DFT results

C2H8Co3O10S2 (P21/c, #14) / r2SCAN+rVV10 / maximum integrated spin magnetization within an atomic sphere 2.53 μB / mean spin-splitting energy over the uppermost 1 eV of the occupied bands 0.005 eV / splitting between spin-up and spin-down bands averaged over the bottom 1 eV of empty states 0.004 eV / stabilization energy of the best altermagnetic state over the best competing magnetic state 0.0 meV per magnetic atom
FeMoTa4 (P4/mmm, #123) / r2SCAN / maximum integrated spin magnetization within an atomic sphere 1.64 μB
CFeO3 (C2/c, #15) / r2SCAN+U / maximum integrated spin magnetization within an atomic sphere 3.49 μB; vs experiment: CFeO3 (calcite type, R-3c): ordered moment 5 μB (for Fe, neutron diffraction)
Br4CsFe (Pnma, #62) / r2SCAN+U+rVV10 / maximum integrated spin magnetization within an atomic sphere 3.89 μB / stabilization energy of the best altermagnetic state over the best competing magnetic state -1.4 meV per magnetic atom
Al2MnPdPt2Ti2 (P-4m2, #115) / r2SCAN / maximum integrated spin magnetization within an atomic sphere 3.27 μB
V12MoSn3 (Pmmm) / r2SCAN / maximum integrated spin magnetization within an atomic sphere 0.91 μB
FeIn2O6Sc (R3, #146) / r2SCAN+U / maximum integrated spin magnetization within an atomic sphere 4.00 μB
O5Ti2V (C2/c, #15) / r2SCAN+U / maximum integrated spin magnetization within an atomic sphere 2.02 μB / stabilization energy of the best altermagnetic state over the best competing magnetic state -5.2 meV per magnetic atom
Ra2NbF8 (Cm) / r2SCAN / maximum integrated spin magnetization within an atomic sphere 0.49 μB
Si2TaTiY2 (P-4m2, #115) / r2SCAN / maximum integrated spin magnetization within an atomic sphere 0.16 μB
Cl7Mn2Tl3 (I4/mmm, #139) / r2SCAN+U+rVV10 / maximum integrated spin magnetization within an atomic sphere 4.42 μB
Cl5CsCuTl2 (I422, #97) / r2SCAN+U+rVV10 / maximum integrated spin magnetization within an atomic sphere 0.55 μB / stabilization energy of the best altermagnetic state over the best competing magnetic state -0.4 meV per magnetic atom
KCaCoCl5 (C2/c) / r2SCAN+U+rVV10 / maximum integrated spin magnetization within an atomic sphere 2.60 μB
CoHNaO7P2 (P1, #1) / r2SCAN+U / maximum integrated spin magnetization within an atomic sphere 2.64 μB
CaLaY (I4mm) / r2SCAN / maximum integrated spin magnetization within an atomic sphere 0.06 μB
NbO4Si (I41/amd, #141) / r2SCAN / maximum integrated spin magnetization within an atomic sphere 0.54 μB
La2MnO6Sn (R-3, #148) / r2SCAN+U / maximum integrated spin magnetization within an atomic sphere 4.21 μB
FePW (Pnma, #62) / r2SCAN / maximum integrated spin magnetization within an atomic sphere 0.17 μB / stabilization energy of the best altermagnetic state over the best competing magnetic state -2.2 meV per magnetic atom
HfV2 (I4122, #98) / r2SCAN / maximum integrated spin magnetization within an atomic sphere 1.07 μB / stabilization energy of the best altermagnetic state over the best competing magnetic state -1.3 meV per magnetic atom
FeRh2 (I41/amd, #141) / r2SCAN / maximum integrated spin magnetization within an atomic sphere 3.31 μB / mean spin-splitting energy over the uppermost 1 eV of the occupied bands 0.060 eV / splitting between spin-up and spin-down bands averaged over the bottom 1 eV of empty states 0.10 eV / maximum spin polarisation of the current 7 % / stabilization energy of the best altermagnetic state over the best competing magnetic state 18 meV per magnetic atom
SrFe2OSe2 (Pmmn) / r2SCAN / maximum integrated spin magnetization within an atomic sphere 2.97 μB / stabilization energy of the best altermagnetic state over the best competing magnetic state -10 meV per magnetic atom; vs experiment: ordered moment 3.5 μB (for Fe, 10 K, neutron powder diffraction)
Ba2F8Rh (C2/m, #12) / r2SCAN / maximum integrated spin magnetization within an atomic sphere 0.57 μB
Gd2Hf2O7 (Fd-3m, #227) / r2SCAN / maximum integrated spin magnetization within an atomic sphere 6.86 μB / mean spin-splitting energy over the uppermost 1 eV of the occupied bands 0.024 eV / splitting between spin-up and spin-down bands averaged over the bottom 1 eV of empty states 0.013 eV
K2NpS6Y2 (C2/m, #12) / r2SCAN+rVV10 / maximum integrated spin magnetization within an atomic sphere 2.93 μB